{"compound": "Cu2MnGeS2Te2", "space_group": "C2, no. 5", "method": "r²SCAN", "net moment [μB per atom]": 0.6}
{"compound": "Ru2PdNi3GeSi2", "space_group": "Amm2, no. 38", "system": "33% unlike-species pairs, Amm2 ordering", "method": "PET-OMat-S (machine-learned potential)", "energy of formation [eV per atom]": -0.4}
{"compound": "elemental chlorine", "space_group": "I-43m, no. 217", "expt.": "Cl (Cmce): volume 29.12 Å³/atom (160 K, diffraction)", "method": "rev-vdW-DF2", "volume [Å³ per atom]": 45}
{"compound": "NbNi4Co", "space_group": "F-43m, no. 216", "method": "r²SCAN", "remark": "without LO-TO splitting", "top optical phonon [cm⁻¹]": 440}
{"compound": "LaMn2GeSi", "space_group": "I4mm, no. 107", "system": "AFM stacking of FM (001) layers", "method": "PBEsol+SOC", "calculated band gap [eV]": 0.0}
{"compound": "C14H16N2S6", "space_group": "P-1, no. 2", "system": "4 GPa", "method": "rSCAN", "remark": "doubtful", "hole mass (harmonic mean over directions) [m_e]": 1.090}
{"compound": "PtSn2Ta2S10", "space_group": "P-3m1, no. 164", "system": "keeping the PtSn2V2S10 lattice", "method": "LDA", "calculated band gap [eV]": 0.0}
{"compound": "CoNi3GeSi3", "space_group": "R3, no. 146", "system": "(0001) in-plane biaxial strain of +3%", "method": "HSE", "density of states within about 0.2 eV of the Fermi level [states/eV per atom]": 0.192, "energy relative to the unstrained cell [meV/atom]": 18.70, "mean in-plane stress, positive in tension [GPa]": 8.449}
{"compound": "In3Ga2AlP6", "space_group": "Pm, no. 6", "system": "+6.75% shear deformation between [010] and [100]", "method": "GW (G0W0 from PBEsol)", "calculated band gap [eV]": 1.5}
{"compound": "ScBi", "space_group": "Pm-3m", "method": "LDA", "energy of formation [eV per atom]": -0.5}
{"compound": "Be2Zn2STe3", "space_group": "Pmm2, no. 25", "system": "1.5 GPa", "method": "TASK", "median energy of the optical transitions [eV]": 6.508}
{"compound": "Sc3Sn", "space_group": "Pm-3m, no. 221", "method": "GGA-PBEsol", "density of states within about 0.2 eV of the Fermi level [states/eV per atom]": 1.989, "mean Fermi velocity [10⁵ m/s]": 1.777}
{"compound": "Na2AlH5", "space_group": "P4/mmm", "method": "optB88-vdW", "mean electron mass [electron masses]": 0.45}
{"compound": "beta-tridymite silicon(IV) oxide", "space_group": "P63/mmc, no. 194", "system": "+0.75% shear deformation between [11-20] and [0001]", "expt.": "unstrained SiO2 (amorphous, fused silica): band gap 9.0 eV (298 K)", "method": "B1WC", "calculated band gap [eV]": 7.2}
{"compound": "RbTlIn2Cl4", "space_group": "P2/m", "method": "GGA-PBEsol", "remark": "doubtful", "hole mass (harmonic mean over directions) [m_e]": 0.382}
{"compound": "Ca2ScNbO6", "space_group": "Fm-3m, no. 225", "method": "r²SCAN", "remark": "doubtful", "hole mass (harmonic mean over directions) [m_e]": 1.298}
{"compound": "nickelous oxide", "space_group": "Fm-3m, no. 225", "system": "(001) in-plane biaxial strain of +0.8%", "expt.": "unstrained NiO (rock salt, Fm-3m): ordered moment 2 μB (for Ni)", "method": "r²SCAN", "remark": "not the ground state", "largest spin moment on one atom [μB]": 1.695, "energy relative to the unstrained cell [meV/atom]": 1.407, "mean in-plane stress, positive in tension [GPa]": 3.248}
{"compound": "indium(II) telluride", "system": "two-dimensional structure, keeping the InSe lattice", "method": "r2SCAN+D3(BJ)", "electron affinity [eV]": 3.6}
{"compound": "Sr2TiSnO6", "space_group": "Fm-3m, no. 225", "method": "GGA-PBEsol", "calculated band gap [eV]": 3.2}
{"compound": "RhCu5", "space_group": "Cmmm", "method": "r²SCAN", "bulk modulus [GPa]": 179}
{"compound": "CaMnO2", "space_group": "P4/mmm, no. 123", "method": "PBEsol+DMFT", "remark": "not the ground state", "largest lasting moment of a d shell in the paramagnet [μB]": 4.473, "largest instantaneous moment of a d shell [μB]": 4.537}
{"compound": "A15 V3Ge", "space_group": "Pm-3n", "method": "PET-OMat-S (machine-learned potential)", "lowest optical phonon at the zone centre (negative if imaginary) [cm⁻¹]": 119.8}
{"compound": "Ag5FBr4", "space_group": "I4/mmm, no. 139", "method": "GGA-PBEsol", "energy of formation [eV per atom]": -0.4}
{"compound": "NiCu", "space_group": "Pm-3m, no. 221", "method": "r²SCAN", "volume [Å³ per atom]": 11}